[HSE] alpha-nickel monosulfide: calculated direct gap E_g^dir = 2.54 eV
[HSE] Ba4Hg5O8I2 (C2/m): calculated direct gap E_g^dir = 3.26 eV
[GGA-PBE] hexagonal hafnium diselenide (P6322), nonmagnetic calculation: calculated direct gap E_g^dir = 0.57 eV; vs lab value: HfSe2 (1T, P-3m1): smallest direct gap 2.02 eV (reflectivity)
[r²SCAN] Na2WF8 (I422), no spin: calculated direct gap E_g^dir = 3.94 eV
[HSE] orthorhombic indium gallium bromide (InGaBr2) (Pmma): calculated direct gap E_g^dir = 1.51 eV
[HSE] hexagonal erbium(III) hydroxide (P63/m) (remark: 4f levels left out): calculated direct gap E_g^dir = 5.61 eV
[HSE] trigonal ScAl3C2O2 (P3m1): calculated direct gap E_g^dir = 2.34 eV
[HSE] monoclinic PbB26O40 (C2): calculated direct gap E_g^dir = 5.48 eV, bandgap calculated with spin–orbit coupling (SOC) = 4.34 eV, volumetric mass density = 2.24 g cm⁻³